DFT results

[CHGNet 0.3.0 (machine-learned potential)] CuCo2As2O8 (P-1, No. 2): cell volume per atom = 12.7 Å^3/atom
[PBEsol] MnNiCu2 (I-4m2, No. 119): cell volume per atom = 11.4 Å^3/atom
[r2SCAN] Ta3MoGa2C2 (P3m1): cell volume per atom = 14.0 Å^3/atom
[PBEsol] Sc4C2F (R-3m, No. 166): cell volume per atom = 14.7 Å^3/atom
[EAM (force field)] Co3Ni (P-6m2): cell volume per atom = 11.1 Å^3/atom
[PET-OMat-S+D3(BJ) (machine-learned potential)] Na3Cu3P2Se2S6 (P1, No. 1): cell volume per atom = 20.1 Å^3/atom
[r²SCAN+D3(BJ)-ATM] NbRuP (Pnma, No. 62): cell volume per atom = 14.0 Å^3/atom
[SevenNet-l3i5 (machine-learned potential)] CaMgTi4O8 (Amm2, No. 38): cell volume per atom = 10.5 Å^3/atom
[HSE06+D3(BJ)] SiTe (Cmc21): cell volume per atom = 26.5 Å^3/atom
[r2SCAN] Fe4Pd3Ni (C2/m, No. 12): cell volume per atom = 13.1 Å^3/atom
[r2SCAN] Ba2SiS4 (Ama2, No. 40): cell volume per atom = 28.6 Å^3/atom
[rVV10] CdI2-type SiS2 (P-3m1, No. 164): cell volume per atom = 18.7 Å^3/atom [observed: SiS2 (I-42d): volume = 21.34 Å³/atom (diffraction)]
[SevenNet-l3i5 (machine-learned potential)] MgNi4As2 (P42/mnm, No. 136): cell volume per atom = 13.6 Å^3/atom
[r2SCAN] InAlBSb3 (Cm, No. 8): cell volume per atom = 27.1 Å^3/atom
[HSE06] Sc2Rh4ZnIn (C2/m, No. 12): cell volume per atom = 15.6 Å^3/atom
[r²SCAN+D3(BJ)] HfTe (P4/nmm, No. 129): cell volume per atom = 24.6 Å^3/atom